Formula, Space group, Case, Functional, Remark, Result, experimental value
geikielite (magnesium titanium trioxide), R-3, at the r2SCAN geometry, DFT-HSE06, -, theoretical band-gap energy 5.31 eV, band gap 3.7 eV (298 K)
diamond (carbon), -, -, AM05, without LO-TO splitting, highest phonon wavenumber at q = 0 (without LO–TO splitting) 1313 cm-1, "highest zone-centre phonon 1332 cm⁻¹ (diamond, single crystal, T2g, Raman)"
cubic gadolinium sesquioxide, Ia-3, -, BLYP, -, formation energy from the elements -3.63 eV atom⁻¹, formation enthalpy -3.76 eV/atom
hexagonal yttrium indate, P6₃cm, -, BLYP, -, lattice parameter a 6.409 Å; unit-cell parameter c 12.482 Å, "a = 6.26, c = 12.249 Å (hexagonal YMnO3 type)"
tetragonal lanthanum copper oxysulfide, P4/nmm, -, revPBE, -, lattice parameter a 4.027 Å; unit-cell parameter c 8.647 Å, "a = 3.996, c = 8.517 Å (diffraction)"
orthorhombic bismuth tungsten oxide, Pca2₁, at the r2SCAN geometry, TASK, -, theoretical smallest direct gap 2.93 eV, -
tetragonal Ta₂Mn₃O₈, I4₁/a, -, r2SCAN+D4, -, formation energy from the elements -2.63 eV atom⁻¹, -
orthorhombic ZnEr₂BaO₅, Pnma, -, DFT-r2SCAN, -, static εr 18.3, "static permittivity 16.3 (ceramic, at 9.9 GHz)"
Heusler Ni2TiGa, Fm-3m, -, r2SCAN+D4, -, formation energy from the elements -0.56 eV atom⁻¹, "formation enthalpy -170 kJ/mol (give or take 0.023, by high-temperature direct reaction calorimetry)"
rutile germanium(IV) oxide, -, -, r2SCAN+D4, -, C33 593 GPa; C44 161 GPa; C66 268 GPa, "C33 599.4 GPa (single crystal, ultrasonics), C44 161.5 GPa (rutile structure, 298 K), C66 258.4 GPa (rutile structure, 298 K)"
AlB2-type chromium diboride, -, -, revPBE+D3, -, spin moment per Cr atom 1.09 Bohr magnetons, "ordered moment 0.5 μB (for Cr, in a cycloidal order, by neutron scattering, on a very thin sample)"
enargite-type copper(I) tetrathiophosphate, -, at the r2SCAN geometry, GLLB-SC, -, theoretical smallest direct gap 2.44 eV, -
scandium orthoaluminate perovskite, -, -, HSEsol, -, volume 9.1 Å3/atom, "volume 9.30 Å³/atom (293 K, diffraction)"
monoclinic NaSb, P2₁/c, -, OFR2, -, lattice parameter a 6.697 Å; b 6.256 Å; unit-cell parameter c 12.269 Å; beta 117.41 deg, "a = 6.8, b = 6.34, c = 12.48 Å (experimental cell quoted from Crystal Structures 1, on the paper's own axes)"
Heusler Rh2MnGe, Fm-3m, -, DFT-PBE, in its own antiferromagnetic order, net magnetization 0.00 μB/atom, saturation moment per atom 1.155 μB (saturation magnetisation)
orthorhombic Sr₄V₂O₂₁Se₆, Fdd2, -, DFT-HSE06, -, lattice parameter a 12.134 Å; b 25.885 Å; unit-cell parameter c 13.094 Å, "a = 12.158, b = 25.161, c = 12.859 Å (296 K, diffraction, on the paper's own axes)"
chalcopyrite zinc tin diarsenide, -, -, PBE0, -, theoretical smallest direct gap 1.24 eV, band gap 0.7 eV
palmierite-type tristrontium phosphate, -, -, DFT (LDA), -, C33 236 GPa; C44 54.6 GPa; C66 51.6 GPa, -
RbPSe6, Pca21, -, DFT-r2SCAN, -, volume 30.6 Å3/atom, "volume 28.92 Å³/atom (293 K, diffraction)"
monoclinic MnCoNiLi₃O₆, C2, -, r2SCAN+D3, -, lattice parameter a 4.933 Å; b 8.512 Å; unit-cell parameter c 4.968 Å; beta 109.44 deg, -
monoclinic HfB₂O₅, P2₁/c, -, vdW-DF2, -, shear modulus of a randomly oriented polycrystal 129 GPa; Young's modulus of a randomly oriented polycrystal 321 GPa; isotropic Poisson ratio ν 0.247; C11 373 GPa; C12 126 GPa; C13 96.2 GPa, -
2D layered perovskite caesium antimony iodide, -, geometry optimized at the r²SCAN+rVV10 level, LC-ωPBE, -, theoretical smallest direct gap 5.59 eV, -
Sr2CdGe2OS6, P-421m, -, LAK, -, theoretical smallest direct gap 3.18 eV, band gap 3.62 eV (tetragonal)
zinc-blende BP, F-43m, -, LAK, -, shear modulus of a randomly oriented polycrystal 181 GPa; Young's modulus of a randomly oriented polycrystal 399 GPa; isotropic Poisson ratio ν 0.101; C11 369 GPa; C12 65.5 GPa; C13 65.5 GPa, "shear modulus 157 GPa (polycrystal, derived from nanoindentation modulus and X-ray bulk modulus), Young's modulus 324 GPa, Poisson's ratio 0.19, C11 315 GPa (293 K), C12 83 GPa (single crystal, picosecond interferometry at room temperature)"